{"compound": "TbAuBi", "space_group": "P6_3mc", "method": "r²SCAN", "volume [Å^3/atom]": 27.0}
{"compound": "KRe2N5", "space_group": "R-3m", "method": "r²SCAN+rVV10", "volume [Å^3/atom]": 19.8}
{"compound": "Fe2AsS3", "space_group": "Pm", "method": "r²SCAN", "volume [Å^3/atom]": 14.2}
{"compound": "LuPdGe", "space_group": "Pnma", "method": "r²SCAN", "volume [Å^3/atom]": 18.5}
{"compound": "TaIr3", "space_group": "Pm-3n", "method": "GGA-PBE", "volume [Å^3/atom]": 15.8, "experiment": "TaIr3 (Pm-3m): volume = 14.70 Å³/atom (diffraction)"}
{"compound": "K2HgTe", "space_group": "Fm-3m", "method": "r²SCAN", "volume [Å^3/atom]": 35.7}
{"compound": "Ti3ZnGa2Al4", "space_group": "Cmmm", "method": "r²SCAN", "volume [Å^3/atom]": 15.2}
{"compound": "CsCl-type ruthenium monosilicide", "space_group": "Pm-3m", "method": "GGA-PBE", "volume [Å^3/atom]": 12.7}
{"compound": "CoAlF6", "space_group": "P-1", "method": "r²SCAN+U", "volume [Å^3/atom]": 11.2}
{"compound": "U2CoOs", "space_group": "C2", "system": "spin-paired calculation", "method": "r²SCAN", "volume [Å^3/atom]": 16.7}
{"compound": "Li3Ru6Zn2P6", "space_group": "I4mm", "method": "r²SCAN", "volume [Å^3/atom]": 14.8}
{"compound": "lanthanum tantalate (LaTaO4)", "space_group": "Cmc2_1", "method": "r²SCAN", "volume [Å^3/atom]": 13.7, "experiment": "volume = 13.70 Å³/atom (diffraction)"}
{"compound": "Cu4O5", "space_group": "C2/c", "method": "r²SCAN", "volume [Å^3/atom]": 10.6}
{"compound": "MnPtF8", "space_group": "C2", "method": "r²SCAN+U", "volume [Å^3/atom]": 12.1}
{"compound": "BaFe2Si2O8", "space_group": "P321", "method": "r²SCAN+U", "volume [Å^3/atom]": 15.6}
{"compound": "Rb3I", "space_group": "Pm-3m", "method": "rev-vdW-DF2", "volume [Å^3/atom]": 95.2}
{"compound": "BaRuZnH6", "space_group": "Fdd2", "system": "spin-paired calculation", "method": "r²SCAN", "volume [Å^3/atom]": 11.4}
{"compound": "D0a NbPt3", "method": "r²SCAN", "volume [Å^3/atom]": 15.6, "experiment": "NbPt3 (P21/m): volume = 15.35 Å³/atom (diffraction)"}
{"compound": "Ba3MoB2O9", "space_group": "Cm", "method": "r²SCAN", "volume [Å^3/atom]": 14.2}
{"compound": "Ti3Ta2Ge3", "space_group": "P63/mcm", "method": "r²SCAN", "volume [Å^3/atom]": 16.7}
{"compound": "lithium aluminum disulfide (LiAlS2)", "space_group": "I-42d", "method": "HSE06", "volume [Å^3/atom]": 19.8}
{"compound": "GdReO4Br2", "space_group": "Cmcm", "method": "r²SCAN+rVV10", "volume [Å^3/atom]": 27.4}
{"compound": "Sr4Co2Fe2O11", "space_group": "R-3m", "method": "r²SCAN", "volume [Å^3/atom]": 13.0}
{"compound": "ordered ZrBr0.5Cl0.5", "space_group": "P3m1", "method": "rev-vdW-DF2", "volume [Å^3/atom]": 23.2}
{"compound": "BaSn(SO4)2", "space_group": "P-3", "system": "spin-paired calculation", "method": "GGA-PBE", "volume [Å^3/atom]": 17.0}
{"compound": "KNiSb", "space_group": "Pnma", "method": "r²SCAN", "volume [Å^3/atom]": 28.3}
{"compound": "NbNiB2", "space_group": "Pnma", "method": "r²SCAN", "volume [Å^3/atom]": 9.6}
{"compound": "Eu4Cu2S5", "space_group": "P-3m1", "method": "GGA-PBE", "volume [Å^3/atom]": 21.8}
{"compound": "Be3RhN3", "space_group": "P6_3/mmc", "method": "r²SCAN", "volume [Å^3/atom]": 7.8}
{"compound": "AuTeCl7", "space_group": "P-1", "method": "r²SCAN+D4", "volume [Å^3/atom]": 28.6, "experiment": "volume = 28.47 Å³/atom (diffraction)"}
{"compound": "Li6SeS2", "space_group": "P-62m", "method": "GGA-PBE", "volume [Å^3/atom]": 15.2}
{"compound": "Mg5Ni2O8", "space_group": "P4_2/mmc", "method": "r²SCAN+U", "volume [Å^3/atom]": 9.6}